First-principles data

Q: What does r2SCAN+rVV10 give for BaCa3Te4 [P63/mmc]?
A: The volume is 34.5 Å³/atom.

Task: estimate the r2SCAN result for CuF$_{2}$K [I$\bar{4}$2m].
Answer: volume 16.1 Å³/atom

Q: What does r2SCAN+rVV10 give for BaBr$_{4}$Sr [Pmc2$_{1}$]?
A: The volume is 31.8 Å³/atom.

Task: estimate the HSE06 result for HgTaO3 [Amm2].
Answer: volume 12.9 Å³/atom

Task: estimate the r2SCAN+D4 result for Mo$_{3}$Se$_{2}$Te$_{6}$W [P$\bar{6}$m2].
Answer: volume 24.5 Å³/atom

Task: estimate the r2SCAN+rVV10 result for BaCuF$_{4}$ [Cmc2$_{1}$].
Answer: volume 14.1 Å³/atom
In experiments on it, the volume is 14.46 Å³/atom (diffraction).

Q: What does r2SCAN give for PSi$_{3}$Zr$_{5}$ [P6$_{3}$/mcm]?
A: The volume is 18.3 Å³/atom.

Task: estimate the r2SCAN result for KNO$_{3}$Rb$_{2}$ [I4cm].
Answer: volume 21.2 Å³/atom